{"compound": "Fe4Pt3Mn", "space_group": "Pmmm", "method": "rMGGAC", "near-Fermi-level density of states (DOS, window half-width ≈ 0.2 eV) [states/eV per atom]": 0.549, "spin polarisation in the vicinity of the Fermi level [%]": -47.57, "largest local magnetic moment (spin contribution) [μ_B]": 3.744}
{"compound": "CoAgRu6", "space_group": "P2/m", "system": "on the lattice of CoAgCu6", "method": "r²SCAN", "near-Fermi-level density of states (DOS, window half-width ≈ 0.2 eV) [states/eV per atom]": 0.880, "spin polarisation in the vicinity of the Fermi level [%]": -10.74, "largest local magnetic moment (spin contribution) [μ_B]": 1.728}
{"compound": "MnGa4", "space_group": "Im-3m", "system": "-1% biaxial strain in the (110) plane", "method": "PBEsol+SOC", "remark": "not the ground state", "near-Fermi-level density of states (DOS, window half-width ≈ 0.2 eV) [states/eV per atom]": 0.445, "largest local magnetic moment (spin contribution) [μ_B]": 0.566, "magnitude of the largest atomic orbital magnetic moment [μ_B]": 0.005, "experiment": "unstrained MnGa4 (cubic PtHg4 type, Im-3m): ordered moment 0.8 μB (for Mn, 1.5 K, neutron powder diffraction)"}
{"compound": "LaPtGaN", "space_group": "P4/nmm", "system": "+1.2% strain applied along the [100] axis", "method": "GGA-PBEsol", "near-Fermi-level density of states (DOS, window half-width ≈ 0.2 eV) [states/eV per atom]": 0.325, "E_strained − E_unstrained [meV per atom]": 0.604, "uniaxial stress (tension positive) [GPa]": 1.014}
{"compound": "HfNiGe2", "space_group": "Pmn21", "system": "biaxial ε_∥ = +3%, (100) plane", "method": "WC", "near-Fermi-level density of states (DOS, window half-width ≈ 0.2 eV) [states/eV per atom]": 0.444}
{"compound": "RuIrO4", "space_group": "Cmmm", "system": "+1% strain applied along the [010] axis", "method": "rSCAN", "near-Fermi-level density of states (DOS, window half-width ≈ 0.2 eV) [states/eV per atom]": 0.448, "E_strained − E_unstrained [meV per atom]": 1.281, "uniaxial stress (tension positive) [GPa]": 4.357}
{"compound": "Hf2IrSi2", "space_group": "P4/mbm", "method": "HSE06", "near-Fermi-level density of states (DOS, window half-width ≈ 0.2 eV) [states/eV per atom]": 0.267}
{"compound": "CoNiCuAl2", "space_group": "P3m1", "system": "at 6 GPa", "method": "LDA", "near-Fermi-level density of states (DOS, window half-width ≈ 0.2 eV) [states/eV per atom]": 0.539}
{"compound": "Sc3Ir2Hg3", "space_group": "P-62m", "method": "MS-B86bl", "near-Fermi-level density of states (DOS, window half-width ≈ 0.2 eV) [states/eV per atom]": 0.617}
{"compound": "YAg2Al2", "space_group": "I4/mmm", "method": "HSE06", "near-Fermi-level density of states (DOS, window half-width ≈ 0.2 eV) [states/eV per atom]": 0.371}
{"compound": "CrRh3", "space_group": "Pm-3m", "system": "under uniaxial strain of +3.6% in the [111] direction, other dimensions fixed", "method": "LDA", "near-Fermi-level density of states (DOS, window half-width ≈ 0.2 eV) [states/eV per atom]": 1.066, "mean Fermi velocity ⟨v_F⟩ [10⁵ m/s]": 4.465, "spin polarisation in the vicinity of the Fermi level [%]": 35.38, "largest local magnetic moment (spin contribution) [μ_B]": 1.977}
{"compound": "Ni2Cu3", "space_group": "Immm", "system": "(100)-plane biaxial strain: +2%, cell clamped out of plane", "method": "r²SCAN", "near-Fermi-level density of states (DOS, window half-width ≈ 0.2 eV) [states/eV per atom]": 0.904, "largest local magnetic moment (spin contribution) [μ_B]": 0.520}